We ran r²SCAN+U on fresnoite-type Cs2V3O8 (remark: the magnetic order is undecided) and found that its maximum atomic magnetic moment μ_max is 0.66 Bohr magnetons, its Js is 0.05 T and its energy gain of the FM state over the most stable alternative spin configuration is 0.0 meV per magnetic atom.
When Fe10 O11 [P-1] is calculated with r²SCAN+U, the maximum atomic magnetic moment μ_max is 3.94 Bohr magnetons, the Js is 0.00 T and the energy gain of the FM state over the most stable alternative spin configuration is -54 meV per magnetic atom.
We ran DFT (r2SCAN) on Fe3Pt4Al [P4/mmm] and found that its maximum atomic magnetic moment μ_max is 3.33 Bohr magnetons, its Js is 1.12 T, its Fermi-level spin polarization magnitude is 58 % and its energy gain of the FM state over the most stable alternative spin configuration is 30.1 meV per magnetic atom.
When Ba3 O7 Ru1 Sn1 [Cmcm] is calculated with DFT (r2SCAN), the maximum atomic magnetic moment μ_max is 1.07 Bohr magnetons, the Js is 0.00 T and the energy gain of the FM state over the most stable alternative spin configuration is -11 meV per magnetic atom.
When CeTiGe [P4/nmm] is calculated with DFT (r2SCAN), the maximum atomic magnetic moment μ_max is 1.10 Bohr magnetons, the Js is 0.43 T, the Fermi-level spin polarization magnitude is 29 % and the energy gain of the FM state over the most stable alternative spin configuration is 13 meV per magnetic atom.
When Co3 Cu3 O12 Te2 [I2_13] is calculated with r²SCAN+U, the maximum atomic magnetic moment μ_max is 2.59 Bohr magnetons, the Js is 0.16 T and the energy gain of the FM state over the most stable alternative spin configuration is -9 meV per magnetic atom.
When Fe5 Mn1 [P4/mmm] is calculated with DFT (r2SCAN), the maximum atomic magnetic moment μ_max is 3.12 Bohr magnetons, the Js is 0.00 T, the Fermi-level spin polarization magnitude is 0.00 % and the energy gain of the FM state over the most stable alternative spin configuration is -29 meV per magnetic atom.
We ran DFT (r2SCAN) on Ti3Sn [Pm-3m] and found that its maximum atomic magnetic moment μ_max is 1.07 Bohr magnetons, its Js is 0.63 T, its Fermi-level spin polarization magnitude is 54 % and its energy gain of the FM state over the most stable alternative spin configuration is 15 meV per magnetic atom.
We ran DFT (r2SCAN) on Ca1 Ge4 Mn4 Y1 [P4/mmm] and found that its maximum atomic magnetic moment μ_max is 3.57 Bohr magnetons, its Js is 0.00 T, its Fermi-level spin polarization magnitude is 0.00 % and its energy gain of the FM state over the most stable alternative spin configuration is -120 meV per magnetic atom.
We ran DFT (r2SCAN) on Fe11 V1 Y1 [Imm2] and found that its maximum atomic magnetic moment μ_max is 2.91 Bohr magnetons, its Js is 1.68 T and its Fermi-level spin polarization magnitude is 29 %.
We ran DFT (PBEsol) on Co1 Ge4 Mn3 Pr2 [P-4m2] (remark: 4f moments left out) and found that its maximum atomic magnetic moment μ_max is 2.28 Bohr magnetons, its Js is 0.12 T, its Fermi-level spin polarization magnitude is 7 % and its energy gain of the FM state over the most stable alternative spin configuration is -22 meV per magnetic atom.
We ran r²SCAN+rVV10 on Mn1 S4 Zn3 [I-42m] and found that its maximum atomic magnetic moment μ_max is 4.17 Bohr magnetons, its Js is 0.00 T and its energy gain of the FM state over the most stable alternative spin configuration is -7 meV per magnetic atom.
We ran DFT (r2SCAN) on Fe5 Ni4 [I4/mmm] and found that its maximum atomic magnetic moment μ_max is 2.95 Bohr magnetons, its Js is 1.94 T, its Fermi-level spin polarization magnitude is 58 % and its energy gain of the FM state over the most stable alternative spin configuration is 34 meV per magnetic atom.
We ran DFT (r2SCAN) on dicobalt boride [I4/mcm] and found that its maximum atomic magnetic moment μ_max is 1.43 Bohr magnetons, its Fermi-level spin polarization magnitude is 46 % and its energy gain of the FM state over the most stable alternative spin configuration is 46 meV per magnetic atom. Measurements on it find an ordered moment of 0.8 μB (tetragonal CuAl2-type, for Co).
When Al2 B2 Co1 Mn2 [Cmmm] is calculated with DFT (r2SCAN), the maximum atomic magnetic moment μ_max is 2.33 Bohr magnetons, the Js is 0.00 T, the Fermi-level spin polarization magnitude is 0.00 % and the energy gain of the FM state over the most stable alternative spin configuration is -56 meV per magnetic atom.
When Cr5 Li24 Mn7 O36 [P1] is calculated with r²SCAN+U (remark: the magnetic order is undecided), the maximum atomic magnetic moment μ_max is 2.62 Bohr magnetons, the Js is 0.61 T and the energy gain of the FM state over the most stable alternative spin configuration is 0.0 meV per magnetic atom.
We ran DFT (r2SCAN) on Co3Zn5 [Cmmm] and found that its maximum atomic magnetic moment μ_max is 1.66 Bohr magnetons, its Js is 0.53 T, its Fermi-level spin polarization magnitude is 1 % and its energy gain of the FM state over the most stable alternative spin configuration is 5 meV per magnetic atom.
We ran DFT (r2SCAN) on RbCrV2O7 [P2/c] (remark: the magnetic order is undecided) and found that its maximum atomic magnetic moment μ_max is 2.32 Bohr magnetons, its Js is 0.25 T and its energy gain of the FM state over the most stable alternative spin configuration is 0.0 meV per magnetic atom.
We ran DFT (r2SCAN) on Ge2 Mn1 Pt7 [I4/mmm] and found that its maximum atomic magnetic moment μ_max is 4.17 Bohr magnetons, its Js is 0.00 T, its Fermi-level spin polarization magnitude is 0.00 % and its energy gain of the FM state over the most stable alternative spin configuration is -9 meV per magnetic atom.
When Ba2 Ge1 Rh1 [R3m] is calculated with DFT (r2SCAN) (remark: the magnetic order is undecided), the maximum atomic magnetic moment μ_max is 0.23 Bohr magnetons, the Js is 0.05 T, the Fermi-level spin polarization magnitude is 13 % and the energy gain of the FM state over the most stable alternative spin configuration is 2 meV per magnetic atom.
When L21 Co2ZnGe is calculated with DFT (r2SCAN), the maximum atomic magnetic moment μ_max is 0.76 Bohr magnetons, the Js is 0.00 T, the Fermi-level spin polarization magnitude is 0.00 % and the energy gain of the FM state over the most stable alternative spin configuration is -33 meV per magnetic atom.
We ran r²SCAN+U on Gd2TiO5 [Pnma] (remark: the magnetic order is undecided) and found that its maximum atomic magnetic moment μ_max is 6.87 Bohr magnetons, its Js is 0.00 T and its energy gain of the FM state over the most stable alternative spin configuration is -3 meV per magnetic atom.
We ran hybrid DFT (HSE06) on C2 Fe1 Li2 O6 [P2_1/c] and found that its maximum atomic magnetic moment μ_max is 3.45 Bohr magnetons, its Js is 0.00 T and its energy gain of the FM state over the most stable alternative spin configuration is -2 meV per magnetic atom.
When CrMnSb2 [P-3m1] is calculated with DFT (r2SCAN), the maximum atomic magnetic moment μ_max is 3.95 Bohr magnetons, the Js is 0.95 T, the Fermi-level spin polarization magnitude is 64 % and the energy gain of the FM state over the most stable alternative spin configuration is 53 meV per magnetic atom.